Within PBEsol, Pb5SnSe6 (P-3m1) (+1% biaxial strain in the (11-20) plane) is found to have a calculated bandgap of 0.00 eV.

Cu1 In2 Na1 Se4 (Aem2) was studied in HSE06, where its calculated bandgap equals 0.84 eV.

K2Ti4O9 (potassium tetratitanate) (C2/m) (-2.4% uniaxial strain parallel to [010]) was studied in PBEsol, where its calculated bandgap equals 3.25 eV. As measured, unstrained K2Ti4O9 (C2/m) has a band gap of 3.54 eV (optical absorption edge).

Within r2SCAN, Li2CaGe (Fm-3m) (remark: doubtful: the gap is so narrow that the bands may be crossed or inverted) is found to have a calculated bandgap of 0.14 eV.

Ba2 O1 Po1 (P4/nmm) was studied in HSE06, where its calculated bandgap equals 2.46 eV.

Within PBE0, α-lithium nitride ((0001) biaxial strain, ε = +1.2%) is found to have a calculated bandgap of 2.63 eV. When unstrained Li3N (hexagonal alpha-Li3N, P6/mmm) is measured, the band gap is 2.18 eV (single crystal, optical measurement).

Within DD-r2SCANH, C14H14N4O4 (P-1) ((001) biaxial strain, ε = +3%) is found to have a calculated bandgap of 4.84 eV.

Within r2SCAN, Mg2 Pt2 Si3 (C2/m) is found to have a calculated bandgap of 0.00 eV.

Within HSE06+D3, C4H12Br4FeAs (F-43m) (+3% [001]/[110] shear strain) is found to have a calculated bandgap of 3.19 eV.

C10H8N2S2 (P21/c) (at 6 GPa) was studied in HSE06+D3, where its calculated bandgap equals 3.08 eV.

Within r2SCAN, PbHg3STe3 (R3m) is found to have a calculated bandgap of 0.00 eV.

Within r2SCAN+SOC, Mo1 N6 W5 (P3m1) ((0001) biaxial strain, ε = -1%) is found to have a calculated bandgap of 0.00 eV.